DFT results

At the HSE06 hybrid DFT level, Li2MoO3(TeO3) (P21/c) shows an E_f of -1.8 eV per atom.

At the optB86b-vdW level, α-dimagnesium silicate shows an E_f of -3.0 eV per atom. In experiments on it, the formation enthalpy is -2177 kJ/mol, or -3.2236 eV/atom (forsterite, 298.15 K).

At the optB88-vdW level, zinc-blende aluminum monophosphide shows an E_f of -0.8 eV per atom. Experimentally, it has a formation enthalpy of -167 kJ/mol (zinc blende, 298 K).

According to vdW-DF3-opt2, Mn₅Si₃O₁₂ (Ia3̄d, #230) has an E_f of -2.2 eV per atom.

According to r2SCAN+rVV10, ZrSe3 (P21/m) has an E_f of -1.2 eV per atom.

At the GGA-PBEsol level, Co4Nb2O9 (P-3c1) shows an E_f of -1.6 eV per atom.

At the HSE06+D3 level, olivine cadmium orthogermanate shows an E_f of -1.4 eV per atom.

At the LAK level, LuLa₃Se₆ (Pnnm, #58) shows an E_f of -2.2 eV per atom.

According to MS2, zinc-blende ZnS (F4̄3m, #216) has an E_f of -0.8 eV per atom. Measurements on it find a formation enthalpy of -203 kJ/mol, or -1.05 eV/atom (zinc blende, 298 K).

At the r2SCAN meta-GGA level, Cr5Si3 (I4/mcm) shows an E_f of -0.2 eV per atom. In experiments on it, the formation enthalpy is -64 kcal/mol (298 K).

According to optB88-vdW, L12 ScAl3 (Pm-3m) has an E_f of -0.5 eV per atom. In the lab, ScAl3 (Pm-3m) shows a formation enthalpy of -174 kJ/mol (L12 ordered cubic, 300 K).

According to GGA-PBE, hexaindium heptasulfide (P2₁/m, #11) has an E_f of -0.5 eV per atom.